Calculated properties

| Formula | Symmetry | Case | Functional | Remark | Result | measured |
|---|---|---|---|---|---|---|
| In6GaSb7 | R3m | -1.6% biaxial strain in the (0001) plane | DFT-PBE | - | unit-cell edge length a 4.578 angstrom; cell length c 80.48 angstrom; density ρ 5.495 g/cc; average nearest-neighbor distance 2.809 angstrom; distance from gallium to the closest atom in its first coordination shell 2.698 angstrom; largest Ga–ligand distance in the first coordination shell 2.765 angstrom | - |
| V4In2O9 | C2/m | - | PBE+U | - | largest local magnetic moment (spin contribution) 1.120 μB | - |
| InBN2 | P3m1 | - | vdW-DF | - | hole effective mass (harmonic mean over directions) 0.320 m0 | - |
| LiNbO3-type NiTiO3 | - | -1% biaxial strain parallel to (0001) | DFT-PBE | - | total magnetic moment per atom 0.00 μB/atom | unstrained NiTiO3 (R-3): saturation moment per atom 0.446 μB (in a saturating field, 1.5 K, pulsed-field magnetisation) |
| Ge3Sn | P21/m | +0.8% biaxial strain in the (001) plane | DFT-r2SCAN | - | volume per atom 26.1 Å^3/atom | - |
| NdAuSn | P63mc | - | DFT-PBEsol | - | formation enthalpy -0.83 eV/atom | - |
| PbCuTiO4 | I4mm | - | LDA+U | - | DOS within ~0.2 eV of EF 0.114 states/eV per atom | - |
| InGaAlAs3 | P3m1 | - | optB88-vdW | - | bulk modulus B0 57 GPa | - |
| ordered Mg0.25Cd0.5Zn0.25Se | Cm | - | DFT-r2SCAN | - | formation enthalpy -0.94 eV/atom | - |
| Cu2MgHfSe4 | P-3m1 | - | PET-OMat-S (machine-learned potential) | - | volume per atom 24.0 Å^3/atom | - |
| ordered Hf0.25Ti0.75Si | P21/m | -0.75% axial strain in the [100] direction | MACE-MPA-0 (machine-learned potential) | - | volume per atom 15.3 Å^3/atom | - |
| GeSc2Te4 | - | sheet | PET-MAD-S 1.6 (machine-learned potential) | - | average in-plane Young's modulus of the sheet 90.68 N/m | - |
| NbTiN2 | P-6 | - | DFT-PBEsol | - | calculated Eg 0.00 eV | - |
| ordered Ga0.875Al0.125P0.375As0.625 | Pm | - | PET-OMAD-S (machine-learned potential) | - | bulk modulus B0 70 GPa | - |
| PbZnSSe | P3m1 | +3% uniaxial strain along [0001] | HSE06@PBE | - | calculated Eg^dir 1.211 eV | - |
| InGaO3 | Pm-3m | - | revTPSS | doubtful | DOS within ~0.2 eV of EF 0.320 states/eV per atom | - |
| ordered Hg0.25Zn0.75Se | Cm | - | DFT-PBE | - | hole effective mass (harmonic mean over directions) 0.161 m0 | - |
| Re2SSe3 | - | sheet, on the lattice of W2SSe3 | DFT-r2SCAN | doubtful | work function φ 4.43 eV | - |
| Cs6PAs | P-6m2 | - | DFT (LDA) | doubtful | DOS within ~0.2 eV of EF 0.151 states/eV per atom | - |
| Ge4S2SeTe | Pm | -1% biaxial strain in the (001) plane | GLLB-SC | - | calculated Eg 0.82 eV | - |
| ordered ZnSe0.5S0.5 | P3m1 | - | MACE-MPA-0 (machine-learned potential) | - | formation enthalpy -0.76 eV/atom | - |
| La2BiAlO6 | P4/mmm | - | DFT-r2SCAN | doubtful | DOS within ~0.2 eV of EF 0.278 states/eV per atom | - |
| ZnSiN2 | R3m | - | PET-OMAD-S (machine-learned potential) | - | volume per atom 10.5 Å^3/atom | - |
| InB3Sb4 | P-43m | - | RPBE+D3 | without LO-TO splitting | maximum zone-center phonon frequency (no LO-TO splitting) 507 cm⁻¹ | - |
| TiSiC2 | Cm | -1.2% biaxial strain parallel to (001) | DFT-PBE | doubtful | effective mass of electrons 1.64 m0 | - |
| V3B4 | Immm | -1% biaxial strain parallel to (010) | DFT-r2SCAN | - | largest B–ligand distance in the first coordination shell 1.741 angstrom; lattice strain perpendicular to the (010) planes 0.567 % | - |
| La2ScAl3O9 | Cmmm | - | DFT-r2SCAN | - | density ρ 5.848 g/cc; average nearest-neighbor distance 2.001 angstrom; unit-cell edge length a 5.283 angstrom; b-axis lattice constant 15.78 angstrom; cell length c 3.731 angstrom; average Sc-site bond length (12 nearest neighbors) 2.592 angstrom | - |
| MgAg2SiS4 | I-4 | - | DFT-PBEsol | - | hole effective mass (harmonic mean over directions) 1.074 m0 | - |
| InSc3O6 | R3 | (0001)-plane biaxial strain: +2%, cell clamped out of plane | DFT-PBE | - | calculated Eg 3.52 eV | - |
| trigonal Se | P3121 | +1% biaxial strain parallel to (0001) | LAK | - | hole effective mass (harmonic mean over directions) 0.438 m0 | unstrained Se (trigonal, P3121): hole mass 1.4 m_e (density-of-states) |
| Pb4C3Ge | Amm2 | uniaxial ε_[001] = +2%, ε⊥ = 0 | DFT-PBEsol | - | average nearest-neighbor distance 2.367 angstrom; distance from germanium to the closest atom in its first coordination shell 2.616 angstrom; largest Ge–ligand distance in the first coordination shell 2.623 angstrom | - |
| ordered Ba0.5Sr0.5ZrO3 | Pmm2 | - | DFT-PBEsol | - | effective mass of electrons 0.50 m0 | - |